First-principles data

When Cl6CrMgRb in P312 (same cell size and shape as RbMgCrBr6) is calculated with DFT (LDA), the maximum local spin moment is 2.728 μ_B.
When F6NO2Pt in Cmmm (uniaxial strain ε = -0.8% along [010]) is calculated with HSE06+D3(BJ), the maximum local spin moment is 0.571 μ_B.
When spinel GeNi2O4 is calculated with LDA+SOC, the maximum local spin moment is 1.509 μ_B and the highest atom-resolved orbital moment mL in absolute value is 0.173 μ_B. In the lab, GeNi2O4 (Fd-3m) shows an ordered moment of 2.2 μB (spinel, for Ni, neutron diffraction).
We ran DFT (r2SCAN) on B2Co3Ho in P6/mmm and found that its maximum local spin moment is 3.666 μ_B. As measured, B2Co3Ho (phase not stated) has an ordered moment of 5.08 μB (for Ho, 4.5 K, neutron diffraction).
When Mn3Si4 in I4/mmm (FM) is calculated with MS-B86bl (remark: doubtful), the maximum local spin moment is 0.732 μ_B.
We ran DFT (r2SCAN) on MoSe4Te2V2 in P3m1 and found that its maximum local spin moment is 1.184 μ_B.
When BaC2CoO6 in R-3m (AFM, alternating (0001) planes) is calculated with hybrid DFT (HSE06), the maximum local spin moment is 2.738 μ_B.
When Mg2MnSe3 in Imm2 (spin spiral with a rotation angle of 120°) is calculated with DFT (LDA), the maximum local spin moment is 4.036 μ_B and the energy relative to the ferromagnetically initialized state is -65.82 meV per Mn atom.
When Fe7LaO12 in Im-3 is calculated with MS-PBEl, the maximum local spin moment is 2.742 μ_B.
We ran hybrid DFT (HSE06) on BiFeO3 in R-3c and found that its maximum local spin moment is 4.249 μ_B. Experiment gives BiFeO3 (R3c) an ordered moment of 3.9 μB (for Fe, give or take 0.2, including the spin that spreads onto neighbouring oxygen, at 5 K, by inelastic neutron scattering, on a single crystal).
When Cl4KOOs in C2/m (uniaxial strain ε = -0.8% along [010]) is calculated with r2SCAN+D3(BJ) (remark: doubtful: the k-mesh, or the interpolation on it, may be too coarse), the maximum local spin moment is 0.662 μ_B.
When F4Ir in Fdd2 (7.5 GPa) is calculated with DFT (r2SCAN), the maximum local spin moment is 0.692 μ_B.
We ran AM05 on Co3GeRuSi3 in R3 (biaxially strained by -2% in the (0001) plane) (remark: doubtful: the smearing may have much effect on the result) and found that its maximum local spin moment is 0.000 μ_B.
We ran WC on CuMnGaS3 in P1 (spins up-down-up-down) and found that its maximum local spin moment is 4.263 μ_B and its energy relative to the ferromagnetically initialized state is -16.97 meV per Mn atom.
We ran rMS-RPBEl on Ag2Mn2NiO6 in R3 (2 GPa) and found that its maximum local spin moment is 2.762 μ_B.
We ran hybrid DFT (HSE06) on CrF6Rh in P-31c and found that its maximum local spin moment is 2.859 μ_B.
When MnZrO3 in R3c (-0.75% biaxial strain in the (0001) plane) is calculated with DFT (r2SCAN), the maximum local spin moment is 4.455 μ_B, the ΔE vs. the undeformed cell is 1.316 meV per atom and the average in-plane stress (tensile positive) is -2.261 GPa.
When FeMnO3 in P21/m (12 GPa) is calculated with hybrid DFT (HSE06), the maximum local spin moment is 3.699 μ_B.
We ran LAK on a sheet of CrOCl (+0.5% uniaxial strain in its plane, at right angles to a shortest lattice vector) and found that its maximum local spin moment is 2.911 μ_B.
We ran DFT (r2SCAN) on NiO6Sc2V in R3 (remark: doubtful) and found that its maximum local spin moment is 1.625 μ_B.
We ran PBEsol+SOC on Cl6NaTi2 in P-31m and found that its maximum local spin moment is 1.205 μ_B and its highest atom-resolved orbital moment mL in absolute value is 0.030 μ_B.
We ran DFT (r2SCAN) on KCdCrBr6 in P312 (+1% biaxial strain in the (0001) plane, other dimensions held) and found that its maximum local spin moment is 3.042 μ_B, its ΔE vs. the undeformed cell is 0.945 meV per atom and its average in-plane stress (tensile positive) is 0.553 GPa.
When La3MnAlS7 in P63 (spins alternating (0001) planes) is calculated with LDA+U, the maximum local spin moment is 4.391 μ_B.
We ran v2-sregTM on BrCrS in Pmmn (same cell size and shape as CrSCl) and found that its maximum local spin moment is 2.893 μ_B. In experiments on unstrained BrCrS (orthorhombic FeOCl-type, Pmmn), the ordered moment is 3.09 μB (for Cr, 1.8 K, neutron powder diffraction).
We ran B1WC on KFeO6I in P312 (at 5 GPa) and found that its maximum local spin moment is 1.816 μ_B.
When AmCl3 in P63/m is calculated with DFT (r2SCAN), the maximum local spin moment is 5.874 μ_B.
We ran DFT (LDA) on LaNiO6Br in P312 (spins 120° spiral) (remark: doubtful: this method may have relaxed the cell to another structure than the given one) and found that its maximum local spin moment is 0.000 μ_B and its magnetic energy difference E − E(FM start) is 0.000 meV per Ni atom.
When F6FePt in P-31c (FM) is calculated with hybrid DFT (HSE06), the maximum local spin moment is 4.199 μ_B.
When AlCuFe in P4/nmm (ferromagnetic alignment) is calculated with SCAN+rVV10, the maximum local spin moment is 2.295 μ_B.
When Pu4SeS3 in Pm-3m is calculated with HSEsol, the maximum local spin moment is 5.055 μ_B.
We ran PBEsol+U on HO2SrV in P4/mmm and found that its maximum local spin moment is 1.819 μ_B. Experimentally, it has an ordered moment of 1.56 μB (for V).
When Cu2I6Mo in R-3 is calculated with hybrid DFT (HSE06), the maximum local spin moment is 2.181 μ_B.